Q: What does HSE06 hybrid DFT give for a nanosheet of Al2Si2P3Br3 (remark: doubtful)?
A: The valence band maximum below the vacuum level is 6.64 eV.

Q: What does HSE06 hybrid DFT give for BaSiBr6 in Fm-3m, No. 225?
A: The effective mass of electrons is 0.44 m_e.

Q: What does r2SCAN meta-GGA give for Sn4AgAuCuCo in Cm, No. 8?
A: The average volume per atom is 20.1 Å^3/atom.

Q: What does DFT (PBEsol) give for ZnNa2Br2I2 in P1, No. 1?
A: The static k value is 5.1.

Q: What does WC give for Au4Mo in C2/m, No. 12 (on the lattice of CrAu4)?
A: The net magnetic moment μ is 0.00 Bohr magnetons per atom.

Task: estimate the DFT-LDA result for PbBaCl4 in P4/mmm, No. 123.
Answer: lowest Γ-point phonon frequency excluding acoustic modes (imaginary reported as negative) 50.86 cm-1

Q: What does r2SCAN meta-GGA give for WTiZr2Si4 in Pm, No. 6 (+2.25% biaxial strain in the (001) plane)?
A: The first-shell W bond distance (max.) is 2.854 Å and the lattice strain Δd/d0 of the (001) planes is -2.022 %.

Q: What does HSE06 hybrid DFT give for AuLiBr2 in R-3m, No. 166?
A: The mass per unit volume is 5.492 g/cc, the average nearest-neighbor distance ⟨dNN⟩ is 2.492 Å, the lattice parameter along the a axis is 4.083 Å, the c-axis lattice parameter is 22.85 Å and the mean first-shell distance ⟨R⟩ for the Br site is 2.410 Å.

Q: What does evGW0@r2SCAN give for kyanite (Al2SiO5) (-1.5% uniaxial strain along [010])?
A: The computed minimum vertical band gap is 9.306 eV.
As measured, unstrained Al2SiO5 (kyanite, P-1) has a band gap of 9.4 eV (300 K, normal-incidence specular reflectance).

Q: What does rSCAN give for hexagonal InNi2 (remark: doubtful: it includes the strain energy of another functional's geometry)?
A: The formation energy from the elements is -0.02 eV atom⁻¹.

Task: estimate the M11-L result for IrB in Cmcm, No. 63 (-1.5% biaxial strain in the (010) plane).
Answer: density of states N(E) averaged over approximately EF ± 0.2 eV 0.130 states/eV per atom

Q: What does DFT-LDA give for stannite Cu2ZnSiTe4 in I-42m (+3% uniaxial strain along [110]) (remark: doubtful: the gap is so narrow that the bands may be crossed or inverted)?
A: The computed E_gap is 0.02 eV.
In the lab, unstrained Cu2ZnSiTe4 (stannite, I-42m) shows a band gap of 1.47 eV (300 K, direct).

Q: What does r2SCAN meta-GGA give for Pd4Cu3Sn2 in C2/m (+1% biaxial strain in the (100) plane)?
A: The lattice parameter along the a axis is 8.185 Å, the b-axis lattice constant is 4.118 Å, the c-axis lattice parameter is 8.282 Å, the mass per unit volume is 10.40 g/cc, the average nearest-neighbor distance ⟨dNN⟩ is 2.650 Å and the shortest Sn–neighbor distance in the first coordination shell is 2.680 Å.

Task: estimate the BEEF-vdW result for InZnPd4Sc2 in C2, No. 5 (remark: doubtful: it includes the strain energy of another functional's geometry).
Answer: formation energy from the elements -0.76 eV atom⁻¹

Task: estimate the DFT (PBEsol) result for Mo5Ta2 in R-3m, No. 166 (-2% biaxial strain in the (10-10) plane).
Answer: average volume per atom 15.6 Å^3/atom

Q: What does SevenNet-l3i5 (machine-learned potential) give for CuBaO6I in P-31c, No. 163?
A: The bulk modulus B0 is 80 GPa.

Q: What does r2SCAN meta-GGA give for Sc2YBN4 in Pmmm, No. 47?
A: The hole conductivity effective mass (directional harmonic mean) is 0.525 m_e.

Task: estimate the DFT (PBEsol) result for RbCuZnS2 in Cmme.
Answer: computed E_gap 2.03 eV

Task: estimate the rVV10 result for B3N2As in R32, No. 155.
Answer: lowest Γ-point phonon frequency excluding acoustic modes (imaginary reported as negative) 19.89 cm-1

Q: What does HISS give for Zr6CO2 in P-31m, No. 162?
A: The computed E_gap is 0.00 eV.

Q: What does DFT (PBEsol) give for Al5InAs3P3 in P3m1, No. 156 (-2.25% uniaxial strain along [11-20], other dimensions held)?
A: The ΔE vs. the undeformed cell is 5.016 meV/atom and the applied uniaxial stress (σ > 0 for tension) is -3.202 GPa.

Q: What does DFT (PBEsol) give for GaIn3As2Sb2 in Amm2, No. 38 (-1% biaxial strain in the (010) plane)?
A: The ΔE vs. the undeformed cell is 1.881 meV/atom and the ⟨σ∥⟩ (tension positive) is -0.986 GPa.

Q: What does r2SCAN+rVV10 give for C4H4O2 in P21?
A: The average volume per atom is 9.3 Å^3/atom.
In the lab, it shows a volume of 10.63 Å³/atom (190 K, diffraction).

Q: What does vdW-DF2 give for Sb2SSeTe in C2/m?
A: The computed E_gap is 0.00 eV.

Q: What does PET-OMAD-S (machine-learned potential) give for Mo3GaC2 in P63/mmc?
A: The average volume per atom is 12.0 Å^3/atom.

Task: estimate the HSE06 hybrid DFT result for ScKS2 in P63/mmc, No. 194.
Answer: computed minimum vertical band gap 3.701 eV and hole conductivity effective mass (directional harmonic mean) 0.569 m_e

Task: estimate the DFT (PBEsol) result for Cr2Ti2HfN5 in R3m, No. 160 (R3m order with 20% unlike pairs).
Answer: density of states N(E) averaged over approximately EF ± 0.4 eV 0.474 states/eV per atom, spin polarization near EF 23.17 %, largest atomic spin magnetic moment 2.167 Bohr magnetons and energy relative to the R-3m ordering 25.80 meV/atom

Q: What does r2SCAN meta-GGA give for BaPb2 in P-3m1?
A: The average volume per atom is 38.0 Å^3/atom.

Task: estimate the r2SCAN+D3(BJ) result for demicheleite-(Br) (BiSBr).
Answer: computed E_gap 2.30 eV
Experimentally, it has a band gap of 1.95 eV (experimental value quoted from Springer Materials).

Q: What does rVV10 give for C26H34N4 in P-1 (at 2 GPa)?
A: The average volume per atom is 7.2 Å^3/atom.
When C26H34N4 (P-1) at ambient pressure is measured, the volume is 8.30 Å³/atom (173 K, diffraction).

Task: estimate the MACE-MPA-0 (machine-learned potential) result for Co3SrO4 in P4/mmm, No. 123.
Answer: Hill shear modulus 35.63 GPa, Hill-averaged Young's modulus 90.61 GPa, elastic constant C11 234.8 GPa, elastic constant C12 29.87 GPa, elastic constant C13 29.17 GPa and elastic constant C33 61.16 GPa

Q: What does HSE06+D3(BJ) give for C18H10Cl2N2O4 in P21/c, No. 14 (at 4.5 GPa)?
A: The average volume per atom is 8.6 Å^3/atom.
As measured, C18H10Cl2N2O4 (P21/c) at ambient pressure has a volume of 10.73 Å³/atom (305 K, diffraction).